The (001) surface of Ti6Ru5Ir (Immm) (6.5 Å film) was studied in HSE06 hybrid DFT, where its computed VBM–CBM gap equals 0.00 eV.
Within HISS, a (100) film of ZrS (about 9 Å thick, with Se for the outermost S) is found to have a computed VBM–CBM gap of 0.00 eV.
Within HSE12s, a (110) film of CoMn2Zn (≈8 Å thick, Zn → Hg substitution at the outermost Zn sites) is found to have a computed VBM–CBM gap of 0.00 eV.
Within HISS, the (100) surface of Zn7Al (I4/mmm) (9.7 Å film) is found to have a computed VBM–CBM gap of 0.00 eV.
A (111) slab of Cl6PtTl2 (Fm-3m) (t_film = 16.8 Å) was studied in HSE06 hybrid DFT, where its computed VBM–CBM gap equals 3.08 eV.
A (001) film of Ir2Rh (ca. 11 Å thick) was studied in DFT (PBEsol), where its computed VBM–CBM gap equals 0.00 eV.
Within SCAN, KCO2H (Cmcm) is found to have a computed VBM–CBM gap of 4.79 eV.
Br4Cl2PdRb2 (I4/mmm) was studied in HSE06 hybrid DFT, where its computed VBM–CBM gap equals 1.58 eV.
Within HSEsol, a (11-20) slab of C2GeSi5 (P3m1) (t_film = 6.7 Å) is found to have a computed VBM–CBM gap of 0.51 eV.
Within r2SCAN meta-GGA, Nb4Ni2S8SeTe3 (P1) is found to have a computed VBM–CBM gap of 0.00 eV.
LaY2Ag3 (P4/mmm) was studied in BEEF-vdW, where its computed VBM–CBM gap equals 0.00 eV.
In experiments on bulk CaMoO4 (I41/a), the band gap is 3.87 eV (powder, optical band gap). Within DFT (PBEsol), a (001) slab of scheelite-type CaMoO4 (t_film = 8.5 Å) is found to have a computed VBM–CBM gap of 3.34 eV.
Measurements on bulk PSi (Cmc21) find a band gap of 1.71 eV. Within HISS, a sheet of PSi (R-3m) (3L) is found to have a computed VBM–CBM gap of 1.92 eV.
Within DFT (PBEsol), AgCo2NbNi2 (Imm2) is found to have a computed VBM–CBM gap of 0.00 eV.
Within PBEsol+DMFT, a (110) slab of Fe5NiPd3Pt (P4mm) (t_film = 3.7 Å) is found to have a computed VBM–CBM gap of 0.00 eV.
Within HSE06 hybrid DFT, the (11-20) surface of SrMg2F6 (P-31m) (10.5 Å film) is found to have a computed VBM–CBM gap of 8.20 eV.